DFT results

When Cs3Bi3Te2SSe3 (space group Cm) is calculated with optB88-vdW, the atomic volume is 36.8 Å³ per atom.

When monoclinic Cu2SnS3 (-0.5% uniaxial strain along [001]) is calculated with GGA-PBEsol, the atomic volume is 19.5 Å³ per atom. In experiments on unstrained Cu2SnS3 (Cc), the volume is 20.11 Å³/atom (diffraction).

We ran optB86b-vdW on Cd2Be2S3Se (space group Amm2) and found that its atomic volume is 20.1 Å³ per atom.

When KSe4S4 (space group I-4) is calculated with MS-B86bl, the atomic volume is 39.9 Å³ per atom.

When PtGe2 (space group Fm-3m) is calculated with HSE12s, the atomic volume is 17.9 Å³ per atom. In the lab, PtGe2 (Pnnm) shows a volume of 17.39 Å³/atom (diffraction).

We ran GGA-PBEsol on Hf2Mn3Ir (space group #166) (-1% biaxial strain in the (11-20) plane) (remark: not the ground state; doubtful) and found that its atomic volume is 14.3 Å³ per atom.

We ran BEEF-vdW on NbRh2Hg (space group #139) (-1% biaxial strain in the (001) plane) and found that its atomic volume is 16.4 Å³ per atom.

When NaBiSeTe (space group #160) is calculated with HSE, the atomic volume is 29.8 Å³ per atom.

We ran r²SCAN on PtNi (space group #166) and found that its atomic volume is 13.4 Å³ per atom.

When Ga2Te5 (space group #87) (+1.2% uniaxial strain along [001]) is calculated with AM05, the atomic volume is 31.5 Å³ per atom.

We ran HSE on ordered Mg0.5Cd0.5 (space group #123) (remark: doubtful: it relaxed to a cell whose proportions differ from the given one's by over 8%) and found that its atomic volume is 21.4 Å³ per atom. Experimentally, Mg0.5Cd0.5 (Pmma) has a volume of 21.31 Å³/atom (diffraction).

We ran GGA-PBEsol on Ac4SeS3Te2 (space group #8) and found that its atomic volume is 32.7 Å³ per atom.

When BaPdSi3 (space group #107) is calculated with HSE, the atomic volume is 19.7 Å³ per atom.

When Ba2LaRuO6 (space group #2) (-0.5% biaxial strain in the (100) plane) is calculated with r²SCAN (remark: not the ground state), the atomic volume is 15.6 Å³ per atom. Experimentally, unstrained Ba2LaRuO6 (P-1) has a volume of 15.59 Å³/atom (diffraction).

We ran r2SCAN+D3(BJ) on CsRb2NbSe3Te (space group #8) and found that its atomic volume is 38.6 Å³ per atom.

When RbLiO (space group #216) is calculated with vdW-DF-cx, the atomic volume is 18.5 Å³ per atom. In experiments on RbLiO (Pnma), the volume is 17.11 Å³/atom (diffraction).

When Zr2FeRh (space group #123) is calculated with GGA-PBEsol, the atomic volume is 16.4 Å³ per atom.

When ZrCo2Sn (space group #139) is calculated with HSE, the atomic volume is 15.6 Å³ per atom. In the lab, ZrCo2Sn (Fm-3m) shows a volume of 15.13 Å³/atom (diffraction).

When Mg2ScSn (space group #123) (at 4 GPa) is calculated with LDA, the atomic volume is 19.6 Å³ per atom.

We ran CHGNet 0.3.0 (machine-learned potential) on β-WO3 (space group #60) and found that its atomic volume is 14.5 Å³ per atom. When WO3 (P21/c) is measured, the volume is 13.24 Å³/atom (diffraction).

When Li12BiSb3 (space group Pm-3m) is calculated with GGA-PBEsol, the atomic volume is 17.4 Å³ per atom.

We ran SCAN+rVV10 on AlGaSeS (space group #6) (remark: doubtful: the cell isn't fully relaxed) and found that its atomic volume is 23.4 Å³ per atom.

When CoTeO (space group #129) is calculated with MACE-MPA-0 (machine-learned potential), the atomic volume is 19.8 Å³ per atom.

When r-BN (space group #160) (-3% uniaxial strain along [11-20]) is calculated with r2SCAN+rVV10, the atomic volume is 8.5 Å³ per atom. As measured, unstrained BN (F-43m) has a volume of 5.91 Å³/atom (diffraction).

When In7N3Sb4 (space group #146) is calculated with r²SCAN, the atomic volume is 24.7 Å³ per atom.

When LaMo2Si2C (space group #123) is calculated with GGA-PBEsol, the atomic volume is 16.0 Å³ per atom.

We ran GGA-PBEsol on baddeleyite-type TiO2 (space group #14) (+1.5% biaxial strain in the (001) plane) and found that its atomic volume is 9.7 Å³ per atom. In the lab, unstrained TiO2 (P21/c) shows a volume of 8.68 Å³/atom (diffraction).

We ran PET-OMat-S+D3(BJ) (machine-learned potential) on Ga4AlAs5 (space group I-4) and found that its atomic volume is 22.9 Å³ per atom.

We ran GGA-PBEsol on Cd2ZnS3 (space group #186) and found that its atomic volume is 22.8 Å³ per atom.

We ran LAK on Y3HfO (space group #221) and found that its atomic volume is 23.6 Å³ per atom.

We ran r²SCAN on Sc2SbBi (space group #194) and found that its atomic volume is 26.5 Å³ per atom.

When RbNaZn2As2 (space group #164) is calculated with GGA-PBEsol, the atomic volume is 24.4 Å³ per atom.